Ag₈Al in I4/mmm was studied in SG4 (remark: doubtful: it includes the strain energy of another functional's geometry), where its E_form equals -0.04 eV per atom. ScIn₄N₅ in Cm was studied in optB88-vdW (remark: doubtful: it includes the strain energy of another functional's geometry), where its E_form equals -0.52 eV per atom. Sn₃GeO₈ in Immm was studied in r2SCAN meta-GGA, where its E_form equals -1.86 eV per atom. Within SevenNet-0 (machine-learned potential), Zn₂PCl in I4̄2d is found to have an E_form of -0.52 eV per atom. SrPtIn in P2₁3 was studied in r2SCAN+SOC (remark: doubtful: it includes the strain energy of another functional's geometry), where its E_form equals -0.77 eV per atom. Ga₈Se₃S₅ in Cm was studied in rev-vdW-DF2, where its E_form equals -0.67 eV per atom. Ti₈In in I4/mmm was studied in GGA-PBEsol, where its E_form equals -0.06 eV per atom. SrPd2GaSn in P4/nmm was studied in GGA-PBEsol, where its E_form equals -0.72 eV per atom. InAl₄As₃Sb₂ in Imm2 was studied in MS-B86bl (remark: doubtful: it includes the strain energy of another functional's geometry), where its E_form equals -0.31 eV per atom. Experimentally, ZrRu (Pm-3m) has a formation enthalpy of -137 kJ/mol, or -0.712 eV/atom (calorimetry). ZrRu in Cmcm was studied in RPA@r2SCAN, where its E_form equals -0.52 eV per atom. Within GGA-PBEsol, RhNi₃Pt in Cm is found to have an E_form of -0.02 eV per atom. Heusler MnRu₂Ga in Fm3̄m was studied in PET-OMat-S (machine-learned potential) (remark: not the ground state), where its E_form equals -0.24 eV per atom. Ba₂Ca₂Cd₂AsPBi₂ in Cm was studied in r2SCAN meta-GGA, where its E_form equals -1.02 eV per atom. Within rVV10, a sheet of Hf2Pt3S7Se3 in Cm (1 layer) is found to have an E_form of -0.72 eV per atom. An ultrathin sheet of VSCl in C2/m (number of layers: 1) was studied in DFT-LDA (remark: doubtful), where its E_form equals -1.37 eV per atom. Hf₂MoPtSi₂ in Pmn2₁ was studied in r2SCAN+rVV10, where its E_form equals -0.89 eV per atom. Ca₃Hf₂SnN₆ in C2/m was studied in DFT-LDA (remark: doubtful: it includes the strain energy of another functional's geometry), where its E_form equals -1.55 eV per atom. ZnSbI in Cmcm was studied in r2SCAN+D3(BJ), where its E_form equals -0.48 eV per atom. Within vdW-DF3-opt2, La₂Sc₂BiSb in I4mm (remark: doubtful: it includes the strain energy of another functional's geometry) is found to have an E_form of -0.80 eV per atom. Within r2SCAN meta-GGA, BaSrMg₂In₆ in C222 is found to have an E_form of -0.47 eV per atom. Within r2SCAN meta-GGA, LaAgW2O8 in I-4 is found to have an E_form of -2.47 eV per atom. Within GGA-PBEsol, NbPtCu₄ in F4̄3m is found to have an E_form of -0.17 eV per atom. Within PET-OMat-S (machine-learned potential), MnFe₂Ni₄Ga in Amm2 is found to have an E_form of -0.11 eV per atom. Within GGA-PBEsol, Ir4Rh4Zn4Al3In in P-42m is found to have an E_form of -0.56 eV per atom. Pt₄Ni₃PdGe₄ in I4̄2m was studied in r2SCAN meta-GGA, where its E_form equals -0.37 eV per atom. Within HSE06 hybrid DFT, Mo2TiSe3Te3 in Cm (remark: doubtful: it includes the strain energy of another functional's geometry) is found to have an E_form of -0.63 eV per atom. Within PET-OMat-S (machine-learned potential), Ta₆FeIr in Pm3̄ is found to have an E_form of -0.26 eV per atom. SrYCuSe₃ in Cmcm was studied in r2SCAN meta-GGA, where its E_form equals -1.81 eV per atom. Pt₂AuAg₈ in C2/m was studied in PET-OMAD-S (machine-learned potential), where its E_form equals 0.01 eV per atom. Within r2SCAN meta-GGA, BaIrO₅ in P1̄ is found to have an E_form of -1.29 eV per atom. Sr4Ca3 in I4/mmm was studied in r2SCAN+SOC (remark: doubtful: it includes the strain energy of another functional's geometry), where its E_form equals 0.02 eV per atom. Within LAK, NbPd₃ in P6₃/mmc is found to have an E_form of -0.30 eV per atom.